DFT-HSE06 predicts that YRhPtZn in F-43m has a volume of 17.1 Å3/atom.

DFT-HSE06 gives RhAl5 in P-62m a volume of 15.0 Å3/atom.

Experiment gives unstrained ZrPdSn (F-43m) a volume of 21.05 Å³/atom (diffraction). optB88-vdW predicts that ZrPdSn in F-43m (-1% biaxial strain in the (111) plane) has a volume of 21.6 Å3/atom.

r²SCAN+rVV10 predicts that Ta5Ni in C2/m has a volume of 16.7 Å3/atom.

DFT-PBEsol gives CsRbH4N2 in Pm (+1.5% (001) biaxial strain) a volume of 16.4 Å3/atom.

DFT-PBEsol gives YTlGeBr6 in P312 a volume of 34.7 Å3/atom.

r²SCAN+SOC gives AuPd2Sn2Sb in R-3m a volume of 21.8 Å3/atom.

Experiment gives BaTiO3 (P4mm) a volume of 12.81 Å³/atom (298 K, diffraction). rigid-ion Morse (force field) gives tetragonal BaTiO3 in P4mm (remark: doubtful) a volume of 12.8 Å3/atom.